Calculated properties

1. Nb2MoPt (Fm-3m): PET-OMAD-S (machine-learned potential) E_f -0.24 eV atom⁻¹
2. Ag2Se (Pnma): PET-OMAD-S (machine-learned potential) (remark: without LO-TO splitting) highest Γ-point phonon frequency 170 cm-1
3. tetragonal Ta4Al (No. 87): r2SCAN mass per unit volume 14.00 g/cm^3, ⟨dNN⟩ 2.835 angstrom, length of lattice vector a 7.160 angstrom, c-axis length 3.475 angstrom, mean distance d_avg of the 12 nearest atoms from the Ta site 2.968 angstrom
4. MgZn3Se2Te2 (P3m1), -3.6% biaxial strain in the (0001) plane, other dimensions held: SevenNet-0 (machine-learned potential) energy relative to the unstrained structure 23.93 meV/atom, avg. in-plane stress (+ = tension) -4.160 GPa
5. rhombohedral tungsten hexachloride (WCl6) (No. 148): PET-OMAD-S+D3(BJ) (machine-learned potential) volume 23.4 Å³ per atom; vs experiment: volume = 25.50 Å³/atom (diffraction)
6. Ta3NbMo2 (P4/mmm): LDA E_f -0.13 eV atom⁻¹
7. 3R-YCuO2: MACE-MPA-0 (machine-learned potential) E_f -2.50 eV atom⁻¹
8. tetragonal Ga3B4P7 (No. 119): r²SCAN+rVV10 E_f -0.28 eV atom⁻¹